1. β-molybdenum monoboride (Cmcm, #63), +1% biaxial strain in the (100) plane: DFT (r2SCAN) lattice constant a 3.124 Å, lattice constant b 8.580 Å, lattice constant c 3.114 Å, density 8.495 g/cm³, mean distance to the nearest neighbour 2.092 Å, shortest distance from B to its first shell of neighbours 1.862 Å [measured: MoB (Cmcm): a = 3.142, b = 8.496, c = 3.072 Å (on the paper's own axes); unstrained MoB (β, Cmcm): density 8.4 g/cm³]
2. PtHf₃ (Pm3̄n, #223): DFT (r2SCAN) lattice constant a 5.379 Å, density 15.59 g/cm³, mean distance to the nearest neighbour 2.769 Å
3. AlZn₂Nb (P4/mmm, #123): DFT (PBEsol) lattice constant a 3.875 Å, lattice constant c 3.947 Å, density 7.023 g/cm³, mean distance to the nearest neighbour 2.740 Å
4. Pd₃Pt₃Y₂ (Pmmm, #47), +3% biaxial strain in the (001) plane: DFT (r2SCAN) lattice constant a 4.183 Å, lattice constant b 4.218 Å, lattice constant c 7.983 Å, density 12.76 g/cm³, mean distance to the nearest neighbour 2.890 Å, shortest distance from Pd to its first shell of neighbours 2.886 Å